Experimentally, Ni1 P4 Si3 (I-42m) has a volume of 17.22 Å³/atom (diffraction). With PBE, we obtain for Ni1 P4 Si3 (Fmm2) a volume of 18 Å³/atom.

With r²SCAN+U, we obtain for Cr2 Li1 O7 V1 (P1) a volume of 12 Å³/atom.

Calculations on Hg1 O2 Tl2 (P21/c) with rev-vdW-DF2 yield a volume of 23 Å³/atom.

With r²SCAN+U, we obtain for Cr1 F6 Rb2 Sc1 (I4/mmm) a volume of 17 Å³/atom.

When As2 O3 (P21/c) is measured, the volume is 16.56 Å³/atom (diffraction). With r²SCAN+rVV10, we obtain for As2 O3 (R3m) a volume of 18 Å³/atom.

Calculations on Ge2 Pa1 Si1 (P4/mmm) with r2SCAN yield a volume of 19 Å³/atom.

When KInS2 (C2/c) is measured, the volume is 27.91 Å³/atom (diffraction). With PBE, we obtain for KInS2 (I-42d) a volume of 30 Å³/atom.

With r2SCAN, we obtain for Al1 O6 Pr2 Rh1 (R-3) a volume of 12 Å³/atom.

Calculations on Cl1 Co1 Li1 Se1 (I212121) with r2SCAN yield a volume of 22 Å³/atom.

Calculations on Cr1 Nb1 Si1 (P-62m) (spin-restricted) with r2SCAN yield a volume of 14 Å³/atom.

With r²SCAN0, we obtain for Ba1 F8 Pb1 Sr2 (I4/mmm) a volume of 17 Å³/atom.

Calculations on 2H-AuAlO2 (P63/mmc) with HSE06+D3 yield a volume of 11 Å³/atom.

With r2SCAN, we obtain for Ca1 La3 O12 V4 (P-42m) a volume of 12 Å³/atom.

Experimentally, NaSbS2 (P-1) has a volume of 23.95 Å³/atom (diffraction). Calculations on NaSbS2 (P21/c) with r²SCAN+rVV10 yield a volume of 23 Å³/atom.

Calculations on (SCl2)(SCl3)2(SO4) (C2) with PBE+D3 yield a volume of 24 Å³/atom.

With r2SCAN, we obtain for Al1 Co1 Mn1 V1 (P42/mmc) a volume of 12 Å³/atom.